Calculated properties

## AgBiAsI (Pmc21, #26)
PET-OMAD-S (machine-learned potential) results
remark: doubtful: it relaxed to a cell whose proportions differ from the given one's by over 8%
formation enthalpy: 0.17 eV per atom

## Mn2PCl (P4mm, #99), fixed Mn2AsCl cell
rev-vdW-DF2 results
remark: doubtful
N(E) within ~0.4 eV of EF: 0.420 states/eV per atom

## TiSiC2 (P3m1, #156), fixed ZrSiC2 cell
DFT-PBE results
computed energy band gap: 1.01 eV

## KHgSb (P63/mmc, #194), ε = -4.5% along [1-100], all other strain components zero
DFT-PBE results
strain energy per atom: 14.54 meV per atom
uniaxial tensile stress (negative in compression): -3.022 GPa

## TaSbO5 (I4mm, #107)
revTPSS results
remark: doubtful
hole conductivity effective mass (directional harmonic mean): 1.421 m_0

## SiO2 (Fd-3m), +1.2% uniaxial strain along [111]
PET-OMAD-S+D3(BJ) (machine-learned potential) results
remark: without LO-TO splitting
highest optical phonon frequency at Γ: 1181 1/cm
lab value: unstrained SiO2 (rutile (stishovite), P42/mnm): highest zone-centre phonon = 967 cm⁻¹ (Raman scattering)

## CrTaO4 (I41md, #109), antiferromagnetic order between adjacent (001) planes
DFT-PBEsol results
magnetization M: 0.00 Bohr magnetons per atom

## NaAlTe2 (I4/mcm, #140)
DFT-PBEsol results
theoretical density: 4.536 g/cc
mean nearest-neighbour distance: 2.832 angstrom
cell length a: 8.121 angstrom
c lattice constant: 6.776 angstrom
mean distance d_avg of the 4 nearest atoms from the Al site: 2.647 angstrom
lab value: a = 8.31 Å

## BaCa3O4 (C2/m, #12), -0.75% (010) biaxial strain
DFT-PBEsol results
strain energy per atom: 1.084 meV per atom
average in-plane stress (tensile positive): -1.421 GPa

## Pb3GeSe4, free-standing 2D crystal
HSE06@PBE results
remark: doubtful
E_vac − E_VBM: 4.24 eV

## InAl3O6 (R3, #146), +2.4% (0001) biaxial strain
HSE06@PBE results
computed energy band gap: 5.01 eV

## SrSnTi2S6 (P4/mmm)
DFT-PBE results
remark: doubtful
N(E) within ~0.2 eV of EF: 0.251 states/eV per atom